DFT results

triclinic S3O8 [P1] was studied in hybrid DFT (HSE06), where its theoretical bandgap equals 6.4 eV.

orthorhombic RbCuS [Cmcm] was studied in hybrid DFT (HSE06), where its theoretical bandgap equals 2.8 eV.

cubic Li2PdSb [F-43m] was studied in DFT (r2SCAN), where its theoretical bandgap equals 0.0 eV.

orthorhombic zinc hypophosphite [Pmma] was studied in hybrid DFT (HSE06), where its theoretical bandgap equals 5.8 eV.

Within hybrid DFT (HSE06), orthorhombic Li11Hf10O12N9 [Immm] is found to have a theoretical bandgap of 1.2 eV.

Within HSE06+D3, Cu9Ga13S24 [P-4] is found to have a theoretical bandgap of 2.0 eV.

Within hybrid DFT (HSE06), orthorhombic Li2AuP [Cmcm] is found to have a theoretical bandgap of 0.0 eV.

rhombohedral KCON [R-3c] was studied in hybrid DFT (HSE06), where its theoretical bandgap equals 6.3 eV.

In experiments on Al0.5In0.5N (alloy, wurtzite, P63mc), the optical gap is 2.56 eV (film, sputtered on sapphire, degenerate n-type 10^20-10^21 cm-3, Burstein-Moss shifted). tetragonal InAlN2 [I-42d] was studied in hybrid DFT (HSE06), where its theoretical bandgap equals 2.6 eV.

NaLi2H3 [Immm] was studied in r2SCANh, where its theoretical bandgap equals 3.6 eV.

monoclinic K2LiNbO4 [P21] was studied in DD-r2SCANH with spin-orbit coupling, where its theoretical bandgap equals 8.1 eV.

Within DD-r2SCANH with spin-orbit coupling, triclinic Sb3AsO2S4 [P-1] is found to have a theoretical bandgap of 2.0 eV.

rhombohedral Na4BaTe2 [R-3m] was studied in r2SCAN+rVV10, where its theoretical bandgap equals 0.0 eV.

hexagonal Ru2B3 [P63/mmc] was studied in DFT (r2SCAN), where its theoretical bandgap equals 0.0 eV.

Within DFT (r2SCAN), orthorhombic Ba3Ti2O7 [Fmm2] is found to have a theoretical bandgap of 2.8 eV.

Within r2SCAN+rVV10, orthorhombic LiSrBr3 [Cmcm] is found to have a theoretical bandgap of 4.8 eV.

Na2LiAlF6 [C2/c] was studied in r2SCAN+rVV10, where its theoretical bandgap equals 7.7 eV.

As measured, NbON (P21/c) has a band gap of 2.1 eV (film). monoclinic niobium oxynitride [C2/m] was studied in DFT (r2SCAN), where its theoretical bandgap equals 2.0 eV.

Within hybrid DFT (HSE06), rhombohedral Zn2ScNbO6 [R3] is found to have a theoretical bandgap of 4.9 eV.

Within DFT (r2SCAN), hexagonal Sc2HfO [P63/mmc] is found to have a theoretical bandgap of 0.0 eV.

Experiment gives Nb2O5 (phase not stated) a band gap of 3.41 eV. Within hybrid DFT (HSE06), tetragonal niobium pentoxide [P41212] is found to have a theoretical bandgap of 3.6 eV.

Within hybrid DFT (HSE06), tetragonal TlBa2NbO6 [I4/m] is found to have a theoretical bandgap of 3.5 eV.

LiAsSeS [Cc] was studied in hybrid DFT (HSE06), where its theoretical bandgap equals 1.2 eV.

Within GW (G0W0 from r2SCAN), tetragonal CsNaH2 [P4/nmm] (start: r²SCAN) is found to have a theoretical bandgap of 5.2 eV.

Within hybrid DFT (HSE06), rhombohedral ruthenium tetroxide [R3c] is found to have a theoretical bandgap of 3.2 eV.

monoclinic SrCd2SbP [P21/m] was studied in r2SCAN+rVV10, where its theoretical bandgap equals 0.4 eV.

tetragonal LiCuBr2 [I-42d] was studied in hybrid DFT (HSE06), where its theoretical bandgap equals 3.5 eV.

rhombohedral LuYBr3Cl3 [R3] was studied in hybrid DFT (HSE06), where its theoretical bandgap equals 5.5 eV.

orthorhombic zinc selenocyanate [Fdd2] was studied in hybrid DFT (HSE06), where its theoretical bandgap equals 4.9 eV.

Measurements on Ag2Se (phase not stated) find a band gap of 0.15 eV (298 K, direct). orthorhombic silver selenide [Cmcm] was studied in hybrid DFT (HSE06), where its theoretical bandgap equals 1.4 eV.

orthorhombic YGe3 [Cmcm] was studied in r2SCAN+rVV10, where its theoretical bandgap equals 0.0 eV.

Experiment gives Cu2ZnSiTe4 (stannite, I-42m) a band gap of 1.47 eV (300 K, direct). Within hybrid DFT (HSE06), kesterite-type Cu2ZnSiTe4 is found to have a theoretical bandgap of 1.4 eV.